DFT results

Within DFT-PBEsol, InAlS2 (P-1) is found to have an average volume per atom of 23.2 Å³ per atom.
Within PET-OMAD-S (machine-learned potential), InAlPAs (Pmm2, No. 25) (+3% biaxial strain parallel to (001)) is found to have an average volume per atom of 24.6 Å³ per atom.
Within DFT (LDA), Mg2Hg2Se3Te (P3m1, No. 156) (-1% biaxial strain parallel to (0001)) is found to have an average volume per atom of 28.3 Å³ per atom.
TiO2 (C2/m) was studied in vdW-DF-cx, where its average volume per atom equals 11.7 Å³ per atom. Experimentally, TiO2 (P42/mnm) has a volume of 10.39 Å³/atom (300 K, diffraction).
Within PET-OMat-S (machine-learned potential), the Mo-Co compound MoCo (P4/mmm, No. 123) is found to have an average volume per atom of 12.9 Å³ per atom.
the La-Co-Ga compound LaCoGa3 (I4mm, No. 107) was studied in DFT-PBEsol, where its average volume per atom equals 18.3 Å³ per atom.
Cs2AgBiBr6 (Fm-3m) was studied in DFT-r2SCAN, where its average volume per atom equals 36.5 Å³ per atom.
Within PBEsol+D3, RbLiTeCl6 (P312) (remark: doubtful: it relaxed to a cell whose proportions differ from the given one's by over 8%) is found to have an average volume per atom of 28.4 Å³ per atom.
Within DFT-PBEsol, orthorhombic cesium lead tribromide (under uniaxial strain of +0.8% in the [001] direction) is found to have an average volume per atom of 36.8 Å³ per atom. As measured, unstrained CsPbBr3 (Pnma) has a volume of 39.83 Å³/atom (diffraction).
Within DFT-r2SCAN, Ga2ZnSnN4 (Pm) is found to have an average volume per atom of 12.5 Å³ per atom.
Within DFT-PBEsol, Mg2Cd3S3Te2 (R3m, No. 160) (under uniaxial strain of -0.8% in the [11-20] direction) is found to have an average volume per atom of 27.5 Å³ per atom.
Within DFT-r2SCAN, strontium silver arsenide (SrAgAs) (P63/mmc, No. 194) is found to have an average volume per atom of 24.9 Å³ per atom. Measurements on it find a volume of 24.55 Å³/atom (diffraction).